## ordered Sc0.75Al0.25N (space group Pmmm)
r²SCAN+rVV10 results
shear modulus (Hill average): 170.3 GPa
Young's modulus (Hill average): 408.2 GPa
Poisson's ratio (Hill average): 0.198
longitudinal speed of sound in a polycrystal: 10.31 km/s
transverse speed of sound in a polycrystal: 6.324 km/s

## ordered In0.6Al0.4P (space group Imm2)
MACE-MPA-0 (machine-learned potential) results
shear modulus (Hill average): 36.56 GPa
Young's modulus (Hill average): 95.64 GPa
Poisson's ratio (Hill average): 0.308
Vickers hardness (empirical estimate): 5.520 GPa
longitudinal speed of sound in a polycrystal: 5.878 km/s
transverse speed of sound in a polycrystal: 3.096 km/s

## Al2CoLa (space group Cmmm)
PET-OMat-S (machine-learned potential) results
shear modulus (Hill average): 23.70 GPa
Young's modulus (Hill average): 63.28 GPa

## ScSbSe2Te (space group R3m)
r²SCAN+D3(BJ) results
shear modulus (Hill average): 25.12 GPa
Young's modulus (Hill average): 62.04 GPa
elastic constant C11: 91.67 GPa
elastic constant C12: 24.93 GPa
elastic constant C13: 18.39 GPa

## Nb2HfZr2N5 (space group R3m)
PET-OMAD-S (machine-learned potential) results
shear modulus (Hill average): 139.6 GPa
Young's modulus (Hill average): 354.8 GPa
elastic constant C11: 427.8 GPa
elastic constant C12: 142.8 GPa
elastic constant C13: 200.2 GPa
elastic constant C33: 381.5 GPa

## ordered In0.2Ga0.8P0.2Sb0.8 (space group R3m)
PET-OMat-S (machine-learned potential) results
shear modulus (Hill average): 25.12 GPa
Young's modulus (Hill average): 63.50 GPa
elastic constant C11: 79.51 GPa
elastic constant C12: 27.95 GPa
elastic constant C13: 23.91 GPa
elastic constant C33: 92.85 GPa

## Al2LuYO6 (space group P-3m1)
MACE-MPA-0 (machine-learned potential) results
shear modulus (Hill average): 84.76 GPa
Young's modulus (Hill average): 218.4 GPa
elastic constant C11: 241.6 GPa
elastic constant C12: 115.8 GPa
elastic constant C13: 142.1 GPa
elastic constant C33: 273.9 GPa

## ordered ZrS0.5Se1.5 (space group P3m1)
PBE+D3(BJ) results
shear modulus (Hill average): 27.00 GPa
Young's modulus (Hill average): 65.38 GPa
elastic constant C11: 119.6 GPa
elastic constant C12: 24.49 GPa
elastic constant C13: 9.72 GPa

## ordered TiSi0.5Ge0.5O4 (space group Imm2)
rigid-ion Morse (force field) results
shear modulus (Hill average): 137.5 GPa
Young's modulus (Hill average): 349.1 GPa
Poisson's ratio (Hill average): 0.270
longitudinal speed of sound in a polycrystal: 9.692 km/s
transverse speed of sound in a polycrystal: 5.444 km/s
elastic Debye temperature: 846.3 K

## ordered Zr5Al0.5Ga0.5Pb3 (space group P-31m)
PET-MAD-S 1.6 (machine-learned potential) results
shear modulus (Hill average): 58.89 GPa
Young's modulus (Hill average): 145.2 GPa
elastic constant C11: 178.6 GPa
elastic constant C12: 52.18 GPa
elastic constant C13: 47.59 GPa
elastic constant C33: 164.6 GPa

## ordered Mg0.2Cd0.4Zn0.4O (space group R3m)
MACE-MPA-0 (machine-learned potential) results
shear modulus (Hill average): 27.99 GPa
Young's modulus (Hill average): 76.96 GPa
elastic constant C11: 147.4 GPa
elastic constant C12: 73.21 GPa
elastic constant C13: 72.40 GPa
elastic constant C33: 200.5 GPa

## CaF2-type Al2Pt
MACE-MPA-0 (machine-learned potential) results
shear modulus (Hill average): 36.96 GPa
Young's modulus (Hill average): 100.3 GPa
elastic constant C11: 152.6 GPa
elastic constant C12: 99.71 GPa
elastic constant C44: 46.23 GPa

## Mg3Hg3SeTe5 (space group P3m1)
PET-OMat-S (machine-learned potential) results
shear modulus (Hill average): 13.04 GPa
Young's modulus (Hill average): 34.78 GPa
elastic constant C11: 54.51 GPa
elastic constant C12: 29.71 GPa
elastic constant C13: 21.66 GPa
elastic constant C33: 59.34 GPa

## NiCo2Mn3Ge6 (space group Cmmm)
PET-OMat-S (machine-learned potential) results
shear modulus (Hill average): 82.04 GPa
Young's modulus (Hill average): 207.2 GPa
Poisson's ratio (Hill average): 0.263
longitudinal speed of sound in a polycrystal: 5.869 km/s
transverse speed of sound in a polycrystal: 3.328 km/s
elastic Debye temperature: 451.6 K

## Pb2AuSi2 (space group Aea2)
SevenNet-0 (machine-learned potential) results
shear modulus (Hill average): 10.18 GPa
Young's modulus (Hill average): 29.08 GPa

## ordered Ta0.5Nb0.5WC2 (space group P2/m)
PET-OMat-S (machine-learned potential) results
shear modulus (Hill average): 169.4 GPa
Young's modulus (Hill average): 433.4 GPa
Poisson's ratio (Hill average): 0.279
longitudinal speed of sound in a polycrystal: 6.489 km/s
transverse speed of sound in a polycrystal: 3.591 km/s
elastic Debye temperature: 537.3 K

## NiAs-type AlP (space group P6_3/mmc)
GFN1-xTB (tight binding) results
shear modulus (Hill average): 22.28 GPa
Young's modulus (Hill average): 61.46 GPa
energy relative to the wurtzite structure: 203.0 meV/atom
Poisson's ratio (Hill average): 0.379
longitudinal speed of sound in a polycrystal: 6.463 km/s
transverse speed of sound in a polycrystal: 2.850 km/s

## ordered In0.75Al0.25P0.5Sb0.5 (space group Amm2)
PBE results
shear modulus (Hill average): 25.34 GPa
Young's modulus (Hill average): 64.87 GPa
Poisson's ratio (Hill average): 0.280
Vickers hardness (empirical estimate): 3.826 GPa
longitudinal speed of sound in a polycrystal: 4.178 km/s
transverse speed of sound in a polycrystal: 2.310 km/s

## Ti5Al3N8 (space group C2/m)
PET-OMat-S (machine-learned potential) results
shear modulus (Hill average): 164.5 GPa
Young's modulus (Hill average): 407.2 GPa
Poisson's ratio (Hill average): 0.238
longitudinal speed of sound in a polycrystal: 9.924 km/s
transverse speed of sound in a polycrystal: 5.820 km/s
elastic Debye temperature: 915.5 K

## SnSiC2 (space group P3m1)
PET-OMat-S (machine-learned potential) results
shear modulus (Hill average): 116.2 GPa
Young's modulus (Hill average): 279.6 GPa
elastic constant C11: 323.0 GPa
elastic constant C12: 78.26 GPa
elastic constant C13: 56.98 GPa
elastic constant C33: 382.3 GPa

## CoFe2Mn (space group P3m1)
SevenNet-0 (machine-learned potential) results
shear modulus (Hill average): 86.04 GPa
Young's modulus (Hill average): 220.5 GPa
elastic constant C11: 284.9 GPa
elastic constant C12: 143.5 GPa
elastic constant C13: 64.23 GPa
elastic constant C33: 398.0 GPa

## PbGe2Te3 (space group P-3m1)
PET-MAD-S 1.6 (machine-learned potential) results
shear modulus (Hill average): 28.88 GPa
Young's modulus (Hill average): 71.12 GPa
elastic constant C11: 81.41 GPa
elastic constant C12: 16.26 GPa
elastic constant C13: 33.49 GPa
elastic constant C33: 67.87 GPa

## ordered RbTa0.5Nb0.5O3 (space group Fm-3m)
r2SCAN results
shear modulus (Hill average): 133.0 GPa
Young's modulus (Hill average): 325.9 GPa
elastic constant C11: 413.6 GPa
elastic constant C12: 89.45 GPa
elastic constant C44: 116.5 GPa

## Mn3Fe8Co (space group R32)
MEAM (force field) results
shear modulus (Hill average): 46.11 GPa
Young's modulus (Hill average): 126.9 GPa
elastic constant C11: 236.3 GPa
elastic constant C12: 148.1 GPa
elastic constant C13: 123.9 GPa
elastic constant C33: 270.1 GPa

## ordered Ge0.5Si0.5C (space group P-6m2)
r²SCAN+rVV10 results
shear modulus (Hill average): 54.25 GPa
Young's modulus (Hill average): 135.1 GPa
elastic constant C11: 500.0 GPa
elastic constant C12: 166.0 GPa
elastic constant C13: 2.52 GPa

## ordered Hf0.2Zr0.4Ti0.4N (space group Immm)
PET-OMat-S (machine-learned potential) results
shear modulus (Hill average): 134.8 GPa
Young's modulus (Hill average): 343.1 GPa

## TiSiO4 (space group R-3m)
SevenNet-0+D3(BJ) (machine-learned potential) results
shear modulus (Hill average): 28.42 GPa
Young's modulus (Hill average): 78.73 GPa
elastic constant C11: 149.4 GPa
elastic constant C12: 84.34 GPa
elastic constant C13: 90.45 GPa
elastic constant C33: 217.0 GPa

## ordered Ge0.9Si0.1 (space group I-4m2)
PBEsol results
shear modulus (Hill average): 44.73 GPa
Young's modulus (Hill average): 108.8 GPa
elastic constant C11: 128.4 GPa
elastic constant C12: 22.63 GPa
elastic constant C13: 41.42 GPa

## MgSiN2 (space group R3m)
MACE-MPA-0 (machine-learned potential) results
shear modulus (Hill average): 61.73 GPa
Young's modulus (Hill average): 161.6 GPa
elastic constant C11: 251.1 GPa
elastic constant C12: 83.62 GPa
elastic constant C13: 62.20 GPa
elastic constant C33: 361.5 GPa
expt.: MgSiN2 (Pna21): shear modulus = 113 GPa (powder), Young's modulus = 281 GPa (ceramic)

## Hf2Nb2VN5 (space group I4/mmm)
PET-OMat-S (machine-learned potential) results
shear modulus (Hill average): 124.4 GPa
Young's modulus (Hill average): 323.0 GPa
elastic constant C11: 417.3 GPa
elastic constant C12: 244.3 GPa
elastic constant C13: 135.4 GPa
elastic constant C33: 535.6 GPa

## 3C-SiC
EDIP (force field) results
shear modulus (Hill average): 152.1 GPa
Young's modulus (Hill average): 372.6 GPa
energy relative to the P63mc structure: 0.00 meV/atom
Poisson's ratio (Hill average): 0.225
Vickers hardness (empirical estimate): 22.96 GPa
longitudinal speed of sound in a polycrystal: 11.56 km/s
expt.: shear modulus = 168.3 GPa (β, cubic), Young's modulus = 440 GPa (polycrystal, CVD, over 99.99% dense), Poisson's ratio = 0.16 (β, cubic, polycrystal, CVD material), Vickers hardness = 2500 kgf/mm² (β, pressureless-sintered dense commercial ceramic), longitudinal speed of sound = 11.2 km/s (cubic)

## β-GaS (space group P6_3/mmc)
rev-vdW-DF2 results
shear modulus (Hill average): 21.16 GPa
Young's modulus (Hill average): 52.75 GPa
elastic constant C11: 109.6 GPa
elastic constant C12: 28.16 GPa
elastic constant C13: 9.97 GPa
expt.: C11 = 155 GPa (β, neutron scattering), C12 = 35.7 GPa (single crystal), C13 = 15 GPa (295 K, ultrasound)